Relaxed structures from a DFT study of interstitial Zn in Ta3N5 (Cmcm)

They can include metastable forms and reference structures, such as a clean host or a free molecule. Learned potentials proposed many of the starting structures, and made any amorphous part.

A periodic cell (N50Ta30Zn, charge +2), relaxed in r2SCAN with forces of up to 0.19 eV/Å left:
81
Lattice="0 -10.2616 0 0 0 10.2984 -9.6807 -5.1308 0" pbc="T T T"
Ta -7.784 -11.646 0.559
Ta -3.836 -11.643 0.555
Ta -5.814 -6.479 0.598
Ta -1.944 -6.473 0.6
Ta -0.004 -1.337 0.598
N -7.756 -7.086 0.749
N -3.88 -7.082 0.744
N -0.017 -7.067 0.747
N -5.814 -12.125 0.818
N -1.934 -1.939 0.751
N -7.577 -9.753 1.227
N -4.056 -9.751 1.226
N -0.017 -9.749 1.205
N -5.817 -4.612 1.189
N -1.939 -4.62 1.204
Zn -5.818 -10.198 2.124
N -7.758 -12.693 2.561
Ta -0.011 -8.228 2.568
Ta -7.789 -8.148 2.577
Ta -3.866 -8.148 2.578
N -5.82 -7.504 2.558
N -1.938 -7.536 2.563
Ta -5.824 -3.138 2.58
Ta -1.963 -3.1 2.568
N -3.884 -2.43 2.562
N -0.024 -2.397 2.567
N -7.583 -9.757 3.873
N -4.04 -9.756 3.872
N -0.013 -9.752 3.917
N -5.804 -4.635 3.927
N -1.923 -4.623 3.916
N -5.817 -12.216 4.367
N -7.758 -7.078 4.375
N -3.878 -7.079 4.38
N -0.007 -7.068 4.375
N -1.95 -1.94 4.376
Ta -7.752 -11.618 4.511
Ta -3.878 -11.617 4.516
Ta -5.816 -6.478 4.541
Ta -1.928 -6.47 4.528
Ta -0.023 -1.339 4.526
Ta -7.74 -8.867 5.755
Ta -3.885 -8.863 5.751
Ta -0.006 -8.87 5.757
Ta -5.812 -3.733 5.77
Ta -1.936 -3.739 5.755
N -7.746 -13.389 5.893
N -9.674 -8.268 5.892
N -5.81 -8.258 5.902
N -1.944 -8.271 5.896
N -3.872 -3.129 5.894
N -7.794 -10.716 6.343
N -3.842 -10.715 6.343
N -5.825 -5.586 6.372
N -1.952 -5.59 6.364
N -0.003 -0.457 6.365
N -9.68 -12.935 7.713
N -5.806 -12.914 7.708
Ta -7.747 -12.242 7.693
Ta -3.854 -12.24 7.692
N -7.739 -7.833 7.711
N -3.877 -7.83 7.712
Ta -5.803 -7.121 7.708
Ta -1.922 -7.125 7.704
N -1.933 -2.673 7.712
Ta -0.003 -1.993 7.704
N -5.811 -5.576 9.047
N -7.813 -10.709 9.056
N -3.804 -10.707 9.055
N -9.66 -5.59 9.054
N -1.956 -5.591 9.054
N -7.74 -13.373 9.54
N -1.941 -8.271 9.533
N -5.813 -8.243 9.532
N -3.882 -3.111 9.54
N -0.002 -3.138 9.532
Ta -7.754 -8.85 9.625
Ta -3.878 -8.848 9.625
Ta -5.814 -3.75 9.648
Ta -0.011 -8.874 9.661
Ta -1.938 -3.747 9.662
